crystal  space group  system  observed  method  remark  calculated band-gap energy [eV]
InAl3Sb4  P-43m  -  -  evGW0@r2SCAN  -  1.55
Cs2AsBr5  I4mm, No. 107  -  -  M06-SX  -  3.71
Al2GaBAs4  P3m1, No. 156  lattice parameters set to GaAl2BP4 values  -  r2SCAN50  -  3.27
Cu3Ag2Pt  P-6m2, No. 187  -  -  GGA-PBEsol  -  0.00
Ni3ScB2  P6/mmm, No. 191  -  -  PBEsol+DMFT  -  0.00
Ga2ZnGeN4  I-42m, No. 121  -  Ga2ZnGeN4 (alloy, P63mc): band gap = 3.02 eV  DD-r2SCANH+SOC  -  3.43
ordered In0.2Ga0.8P0.4Sb0.6  I-4m2, No. 119  -  -  HLE16  -  0.27
Zn2STe  R3m  +2% biaxial strain in the (10-10) plane  unstrained ZnS0.5Te0.5 (alloy): band gap = 2.36 eV  r2SCAN meta-GGA  -  0.57
In3B3AlAs7  R3m  -  -  HSE06 hybrid DFT  doubtful: the k-mesh, or the interpolation on it, may be too coarse  0.00
PtPdCr6N2  Fm-3m, No. 225  -  -  AM05  -  0.00
Ca2Pt5AuAl4  Cmmm  +0.75% uniaxial strain along [001]  -  HSE12  -  0.00
ordered Ag2ZnSiSe1.5S2.5  P1, No. 1  -  -  r2SCAN0  -  3.56
MoZnN2  P63/mmc, No. 194  biaxially strained by +1% in the (0001) plane, cell otherwise fixed  -  DFT-LDA  -  0.19
ZnMg2O3  P-6m2, No. 187  -  -  evGW@r2SCAN  -  4.98
beta-plumbic oxide  -  (100)-plane biaxial strain: -2.4%  unstrained PbO2 (β, P42/mnm): optical gap = 1.7 eV  HSE12s  -  1.11
InLu3S6  R3, No. 146  -  -  r2SCANh  -  2.86